DFT results

Cu2Ga6Ti3Zn [C2/m] | r2SCAN | calculated band gap 0.0 eV
AgCdGaSe3 [Cm], same cell size and shape as AgCdInSe3 | TASK | calculated band gap 0.8 eV
AlN3Sc2 [I4/mmm] | r2SCAN | calculated band gap 0.7 eV
AlNSiZr [P6_3mc] | HISS | calculated band gap 0.0 eV
F2HNa3 [Immm], uniaxially strained by -0.8% along [001] | GW (G₀W₀@r²SCAN) | calculated band gap 8.5 eV
Ga2SrTe4 [Cccm] | HSE06 | calculated band gap 1.2 eV; vs lab value: Ga2SrTe4 (I4/mcm): band gap = 0.93 eV (powder, 295 K, diffuse reflectance)
Hg2Se3Zn [P3m1] | HSEsol | calculated band gap 0.3 eV
As4GeMg2Pb [I-4] | M06-2X | calculated band gap 2.9 eV
C4V3Zr [Pm-3m] | HSE06 | calculated band gap 0.0 eV
Al3As6B2In [P3m1], same cell size and shape as InAl3B2P6 | HSE06 | calculated band gap 0.0 eV
SrO [P63/mmc] | DD-r²SCANH | calculated band gap 5.8 eV; vs lab value: SrO (Fm-3m): band gap = 5.77 eV
Al3B2Ga2P7 [R3m], same cell size and shape as B2Ga2Al3As7 | optB88-vdW | calculated band gap 0.7 eV